Simulation summary

[DFT-LDA] SnHfSr2O6 [I4/m] (remark: doubtful): hole mass (harmonic mean over directions) = 2.197 m_e
[r2SCAN meta-GGA] ZnK6Se4 [P63mc], +0.75% (0001) biaxial strain: calculated band gap = 2.06 eV
[PET-OMat-S (machine-learned potential)] WTiO5 [Amm2], -3.6% (001) biaxial strain: energy relative to the unstrained cell = 61.12 meV/atom, mean in-plane stress, positive in tension = -18.52 GPa
[GGA-PBE] dicobalt boride [I4/mcm], +1.5% (001) biaxial strain (remark: doubtful): net magnetic moment = 0.68 μB/atom; vs experimental value: Co2B (I4/mcm): net moment = 0.54 μB/atom (at a low temperature, by magnetometry, on a single crystal)
[GGA-PBEsol] AuInSb2 [P3m1]: lattice constant a = 4.272 Å, lattice constant c = 7.804 Å, density = 7.476 g/cm³, mean distance to the nearest neighbour = 2.693 Å
[GGA-PBE] ordered Ga0.25Al0.75N [P-43m], +1% (001) biaxial strain: volume = 11.0 Å³/atom
[GGA-PBEsol] HgMgAs2O7 [C2]: volume = 12.8 Å³/atom
[GGA-PBEsol] CdRbSb [P4/nmm], in the KCdSb lattice: density of states within about 0.2 eV of the Fermi level = 0.083 states/eV per atom, shear modulus (Hill average) = 11.82 GPa, Young's modulus (Hill average) = 31.67 GPa, elastic constant C11 = 56.69 GPa, elastic constant C12 = 17.09 GPa, elastic constant C13 = 24.01 GPa